| Compound | Space group | System | Theory | Remark | Result | measured |
|---|---|---|---|---|---|---|
| Hf₄GaN₂ | P6₃/mmc, #194 | - | r²SCAN | - | shear modulus 111.2 GPa; elastic modulus (E) 277 GPa | - |
| MnFeO(PO₄) | Pnma, #62 | - | r²SCAN | - | max. AM spin splitting 0.03 eV; mean altermagnetic band splitting 0.005 eV; energy by which the lowest altermagnetic ordering is favored over its best non-AM competitor 4.9 meV per magnetic atom | - |
| zinc-blende boron monophosphide | F-43m, #216 | - | the RPA on the bulk modulus (on r2SCAN's orbitals) | - | B_RPA 171.2 GPa | bulk modulus 174 GPa (zinc blende, powder, 300 K, XRD in diamond anvil cell) |
| LiSi₂N₃ | Cmc2₁, #36 | - | the RPA on formation and cohesion (on r2SCAN's orbitals) | - | E_coh (RPA) 5.37 eV per atom; ΔE_f^RPA -1.25 eV per atom | - |
| L21 ScCu₂Al | - | - | r²SCAN | - | mass per unit volume 5.66 g/cm3; decomposition energy (negative if stable) -17 meV per atom; cohesion energy 4.29 eV per atom; D(E_F) 0.37 per eV per atom | - |
| Hf₆Fe₁₆Si₇ | Fm-3m, #225 | - | r²SCAN | - | formation energy -0.40 eV per atom | - |
| ordered MgSn₀.₅Ge₀.₅N₂ | Pc, #7 | - | an optimally tuned hybrid (PBE-based, with a spin-orbit correction) | - | offset of the lowest direct gap above the band gap, calculated with the optimally tuned hybrid 0.00 eV | - |
| MgNi₂O₄ | I4₁/amd, #141 | - | HSE06 | the magnetic order is undecided | net magnetic moment μ 0.29 μB/atom | - |
| Zn2Sn2SbP3 | C2 | - | HSE06 | - | theoretical direct gap E_g^dir 1.06 eV | - |
| Tb11Rh4Cd9 | Cmmm | - | r²SCAN | - | formation energy -0.59 eV per atom | - |
| Ba₂Sc₂O₅ | Ima2, #46 | - | r2SCAN+rVV10 | - | formation energy -3.47 eV per atom | - |
| CaGeTe₂ | Pm, #6 | - | r²SCAN | - | shear modulus 18 GPa; elastic modulus (E) 46 GPa | - |
| GaAlSb2 | I-42d | light: sun, lifetime: 1, gap: HSE06, bands: semilocal | HSE06, with r2SCAN's spin-orbit correction | - | theoretical band gap E_g in the photovoltaic cell 1.21 eV | - |
| nickel(II) metavanadate | P-1, #2 | - | PBEsol+DMFT at 600 K | - | magnetic-ion share of the DMFT DOS at the gap edge where that share is smaller (0 if gapless or if a wide band sets the gap) 5 % | - |
| PdSeO3 | P21/m | - | vdW-DF3-opt2 | - | net magnetic moment μ 0.00 μB/atom | - |
| Gd₂ZrO₅ | Cmcm, #63 | - | r²SCAN | - | V/N 16.2 Å³/atom | - |
| ordered ZnSe₀.₇₅S₀.₂₅ (11-20) | R3m, #160 | - | r²SCAN | - | IP 6.03 eV | - |
| akimotoite (MgSiO3) | R-3 | (10-10) surface | r²SCAN | - | surface energy per unit area 1.41 J/m2 | - |
| Ti4Zn3Al | Pmmm | j: 0.1, double counting: fixed, bands: pbesol, kelvin: 600 | PBEsol+DMFT at 600 K with J = 0.1 eV and a fixed double counting, paramagnetic | - | DMFT spectral gap in the paramagnetic state 0.0 eV; DMFT quasiparticle mass enhancement m*/m_b 1.23; γ per formula unit (DMFT) 23.1 mJ/(mol K²); largest long-lived local moment of the paramagnet along a single axis from dynamical mean-field theory 0.21 μ_B; largest DMFT instantaneous on-site magnetic moment (z component) 1.55 μ_B | - |
| manganese metagermanate | Pnma, #62 | - | r²SCAN | - | shear modulus 116 GPa; elastic modulus (E) 295 GPa | - |
| Cu₃Ru₄O₁₂ | Im-3, #204 | double counting: fixed, bands: pbesol, kelvin: 600 | PBEsol+DMFT at 600 K with a fixed double counting | - | magnetic-ion share of the DMFT DOS at the gap edge where that share is smaller (0 if gapless or if a wide band sets the gap) 0.00 % | - |
| C12N2Br2F8 | P21/c | - | r2SCAN+D4 | - | shear modulus 5 GPa; elastic modulus (E) 14 GPa | - |
| Hg₂ZnTeS₂ | Cmc2₁, #36 | - | r2SCAN+rVV10 | - | theoretical E_gap 0.50 eV | - |
| orthorhombic MnNiGe | Pnma | - | r²SCAN | - | V/N 13.2 Å³/atom | - |